crystal  space group  system  measured  theory  remark  computed minimum direct band gap [eV]
Se1 Te1 Zn2  P3m1  ε_biax = -0.5% in the (11-20) plane  unstrained ZnSe0.5Te0.5 (alloy, F-43m): band gap 2.3 eV  HSE  -  1.274
ZrTi3O8  Pm  +1% uniaxial strain along [100]  -  SCAN  -  3.591
Ce1 Cu1 Ge1 H1  P-3m1  using the CeCuSnH cell parameters  -  GGA-PBE  -  0.171
Pb2 Se1 Te2 Zn1  P3m1  under 1.5 GPa  -  optB88-vdW  doubtful: the gap is so narrow that the bands may be crossed or inverted  0.799
Sc2 Se2 Te1  -  two-dimensional (2D) nanosheet  -  DFT-LDA  -  1.033
rhombohedral Bi2Se3  R-3m  at 6 GPa  Bi2Se3 (tetradymite, R-3m) at ambient pressure: band gap 0.27 eV (298 K)  r2SCAN+rVV10  -  0.252
pyrargyrite (Ag3SbS3)  R3c  under 2 GPa  -  HSE  -  2.038
Sr2ZrSnO6  I4/m  +1.5% biaxial strain in the (001) plane  -  HSE06@PBE  -  5.871
Ga3 In3 O12 W1  R3  ε_biax = +1% in the (0001) plane  -  GGA-PBE  -  2.033
Mg2SeSO8  Amm2  -  -  HSE  -  5.747
C1 Cd1 O3  R-3c  using the ZnCO3 cell parameters  -  HSE06@PBE  -  6.200
Ba1 O6 Sr1 Ti2  Pm  -  Ba1 O6 Sr1 Ti2 (alloy, Pm-3m): smallest direct gap 3.96 eV (film, optical transmittance)  GW (G₀W₀@PBE)  -  3.915